First-principles data

a learned potential, Reuss's bound at 300 K, on a structure that the potential relaxed and DFT didn't run on hexagonal WSi2 (space group P6222) finished: KR (300 K, MLIP) = 221.9 GPa [expt.: WSi2 (I4/mmm): bulk modulus 222 GPa]
HSE06 run on Si3F10 (space group P1, no. 1) finished: theoretical smallest direct gap = 3.13 eV, density = 1.79 g/cm^3, E_compound − E_competing phases = 48 meV/atom
r2SCAN+U run on Ni10Si2AsO16 (space group R-3m, no. 166) finished: density = 5.78 g/cm^3, E_compound − E_competing phases = 58 meV/atom, density of states at the Fermi level = 0.22 per eV per atom
r2SCAN+rVV10 run on Mg2PbAs2 (space group Pnma, no. 62) finished: shear modulus = 14 GPa, E-modulus = 38 GPa
HSE06 run on AlGeAs (space group P3m1) finished: theoretical band gap Eg = 1.43 eV
r2SCAN run on MgNi3B2 (space group P6222) finished: line resistivity at 8 nm linewidth and 300 K (square cross-section, r2SCAN) = 42.8 micro-ohm cm
HSE06, with r2SCAN's spin-orbit correction run on Hg3CdBr8 (space group R-3m), wavelength: 355, thickness: 2000, diameter: 50, bias: 3, gap: HSE06, bands: semilocal finished: theoretical bandgap of the photodiode absorber = 2.72 eV
r2SCAN+rVV10 run on InSnBi (space group P63/mmc), (21-30) surface finished: workfunction = 4.03 eV
r2SCAN, from the optical spectrum run on Li2Ca3Sc4O8 (space group P-3m1, no. 164) finished: ħω_p (Drude) = 2.61 eV
r2SCAN run on FeCo3AlSi (space group P3m1, no. 156) finished: ω_max(Γ) without LO-TO splitting = 377 cm-1
r2SCAN with independent particles and HSE06's gap run on Mg2Ti3O8 (space group Pmn2_1, no. 31), gap: HSE06, wavelength: 589, thickness: 500 finished: variation of the optical absorption onset with polarisation = 0.18 eV, α at λ = 589 nm = 0.00 per μm, theoretical maximum solar cell efficiency for a film 500 nm thick = 0.0 %, independent-particle electronic dielectric constant = 4.33, Abbe number Vd = 26.2
Boltzmann equation in r2SCAN run on Tl2Pb4Mg3Ge4S16 (space group I-42d, no. 122), temperature: 300 finished: isotropic average of the lattice thermal conductivity tensor at 300 K (Boltzmann transport, r2SCAN meta-GGA) = 0.34 W m-1 K-1, worst-direction phonon thermal conductivity kph at 300 K (Boltzmann transport, r2SCAN) = 0.33 W m-1 K-1, lattice thermal conductivity anisotropy ratio κ_max/κ_min at 300 K (BTE, r2SCAN) = 1.03, mean fractional phonon linewidth ⟨Γ/ω⟩ at T = 300 K from r²SCAN = 7.8 %, off-diagonal share of κ_lat at 300 K with the r2SCAN meta-GGA = 74 %
HSE06 run on digallium pentatelluride (Ga2Te5) (space group Cmc2_1, no. 36) finished: theoretical band gap Eg = 1.24 eV [expt.: Ga2Te5 (I4/m): smallest direct gap 1.36 eV (film, optical absorption corrected for scattering)]
r2SCAN+U run on MnTaNbO6 (space group P2_12_12, no. 18) finished: total magnetic moment per atom = 0.00 μ_B/atom
HSE06 run on MgZnSe2 (space group Pmn2_1, no. 31) finished: theoretical smallest direct gap = 2.98 eV
r2SCAN run on SnBrF (space group P2_12_12_1, no. 19) finished: theoretical smallest direct gap = 3.45 eV
r2SCAN+rVV10 run on RePt2 (space group P-3m1, no. 164), (01-12) slab finished: surface energy = 2.54 J m⁻²
r2SCAN+rVV10 run on Li2ThP2 (space group P-3m1, no. 164) finished: total magnetic moment per atom = 0.00 μ_B/atom
r2SCAN+U run on MnTiGeO5 (space group Pnma, no. 62), (001) slab finished: surface energy = 0.68 J m⁻²
r2SCAN run on LiMgHfB6 (space group P-6m2, no. 187) finished: phonon-limited resistivity at 300 K along the most conductive direction (r2SCAN) = 8.47 micro-ohm cm, resistivity ratio of the least conductive to the most conductive direction at the r2SCAN level = 3.24, electrical resistivity due to phonon scattering at 77 K, calculated with Ziman's formula and the r2SCAN functional = 0.75 micro-ohm cm, phonon-limited TCR at 300 K = 0.566 % per K, τ_Drude (300 K, r2SCAN) = 19.6 fs, r2SCAN plasma frequency = 3.99 eV
r2SCAN+rVV10 run on TlVCl6 (space group C2/c, no. 15) finished: total magnetic moment per atom = 0.00 μ_B/atom
r2SCAN run on Cs3SrBiZrTe3 (space group P2_1/c, no. 14) finished: V/N = 49.1 Å³/atom
r2SCAN run on TbAu3In2 (space group P6_3/mmc, no. 194) finished: V/N = 21.1 Å³/atom
PBEsol run on Hf2AlC MAX phase (space group P6_3/mmc, no. 194) finished: compression modulus = 144 GPa
r2SCAN run on TlCuHfS3 (space group Pnma, no. 62), (100) slab finished: valence band maximum below the vacuum level = 4.07 eV
r2SCAN run on Sc4Co2Cd2In3 (space group P2/m, no. 10) (remark: the magnetic order is undecided) finished: largest site-resolved magnetic moment = 1.25 μB, saturation magnetization = 0.06 T, magnitude of the spin polarization at the Fermi level = 4 %, energy advantage of parallel spin alignment over the best alternative arrangement = 0.0 meV per magnetic atom
r2SCAN run on BOF (space group Pca21) finished: ΔHf = -2.76 eV per atom [expt.: B3O3F3 (phase not stated): formation enthalpy -2454 kJ/mol, or -2.826 eV/atom (298.15 K, solution calorimetry)]
r2SCAN's bands fitted to HSE06's (with spin-orbit coupling) run on LiCuSc2O2Se2 (space group P-4m2, no. 115), temperature: 600, bands: hse06, doping: 21 finished: HSE06+SOC band gap of the bands used (negative for band overlap) = 2.33 eV
r2SCAN run on ScAl4 (space group Cmmm) finished: compression modulus = 92 GPa
Boltzmann equation in PET-MAD, on a structure that the potential relaxed and DFT didn't run on Hg2CdZnTe4 (space group I-42m, no. 121), temperature: 300 finished: mean lattice thermal conductivity κL at 300 K (BTE, machine learning potential) = 1.39 W m-1 K-1, lattice contribution to the thermal conductivity at 300 K, maximum over all directions (Boltzmann transport, machine-learnt potential) = 1.50 W m-1 K-1, lowest principal lattice thermal conductivity (LTC) at 300 K from a phonon BTE calculation with a machine learning potential (MLP) = 1.18 W m-1 K-1, lattice thermal conductivity anisotropy ratio κ_max/κ_min at 300 K (BTE, machine-learned potential) = 1.27, orientation-averaged phonon thermal conductivity at 300 K excluding phonon-isotope scattering (BTE with MLIP force constants) = 1.40 W m-1 K-1, mean frequency-normalised phonon linewidth at 300 K from MLIP-based Boltzmann transport = 4.01 %
r2SCAN with spin-orbit coupling, by independent particles and with the shift to HSE06's gap run on CuHgTeI (space group Pmma), gap: HSE06, wavelength: 589, thickness: 30 finished: variation of the optical absorption onset with polarisation (SOC included) = 0.15 eV, maximum theoretical photovoltaic efficiency of a 30 nm thick absorber layer including spin-orbit coupling = 10.2 %, independent-particle electronic dielectric constant ε∞ with SOC = 7.60
HSE06+D3 run on CdZnS2 (space group R3m, no. 160) finished: ΔHf = -0.82 eV per atom